[SevenNet-0 (machine-learned potential)] Pb3Si2Sn5 [No. 44], -1.5% biaxial strain in the (010) plane (remark: doubtful: it relaxed to a cell whose proportions differ from the given one's by over 8%): strain energy Es = 2.085 meV per atom, mean biaxial stress (tension positive) = -0.634 GPa
[N12] Al2As5B2Sb [No. 160]: near-Fermi-level density of states (DOS, window half-width ≈ 0.2 eV) = 0.399 states/eV per atom
[GGA-PBEsol] GaGeNaSe4 [No. 82]: electron effective mass m* = 0.60 mₑ
[RS-DDH] Cs3F6Sb [No. 146], on the lattice of Rb3SbF6: calculated band gap = 7.55 eV
[r²SCAN] LaN4Sr5 [No. 12]: ΔEf = -0.82 eV per atom
[HSE06] CoCrPt2 [No. 123], +3% biaxial strain in the (001) plane: calculated band gap = 0.00 eV
[rSCAN] ordered HgSnS0.5Te1.5 [No. 47]: near-Fermi-level density of states (DOS, window half-width ≈ 0.2 eV) = 0.347 states/eV per atom
[BEEF-vdW] double perovskite La2NiO6Pt, spins alternating (001) planes: calculated minimum direct band gap = 0.850 eV
[PET-OMat-S (machine-learned potential)] C5MoVZr3 [No. 8]: G_Hill = 149.5 GPa, VRH Young's modulus = 370.7 GPa, polycrystalline Poisson's ratio ν (Hill average) = 0.240, longitudinal wave speed cL in a polycrystal = 7.982 km s⁻¹, isotropic aggregate VS = 4.669 km s⁻¹, Debye temperature from elastic constants = 680.2 K
[GGA-PBEsol] CCdMnSc2 [No. 123] (remark: not the ground state; doubtful): ΔEf = -0.39 eV per atom
[GGA-PBEsol] chalcopyrite ZGP: atomic volume = 19.8 Å^3/atom; vs experiment: volume 20.05 Å³/atom (diffraction)
[PBEsol+DMFT] MnNbTa [No. 156]: calculated band gap = 0.00 eV
[LDA] Hg2In3Li3Se8 [No. 81]: directionally averaged hole effective mass (harmonic mean) = 0.317 mₑ
[AM05] AlIrO4 [No. 109]: near-Fermi-level density of states (DOS, window half-width ≈ 0.4 eV) = 0.342 states/eV per atom
[r²SCAN] MgCd4S4Te [R3m], -1.2% uniaxial strain along [0001]: atomic volume = 26.5 Å^3/atom
[HISS] BPd3Sr [No. 74], on the lattice of SrNi3B: near-Fermi-level density of states (DOS, window half-width ≈ 0.2 eV) = 0.202 states/eV per atom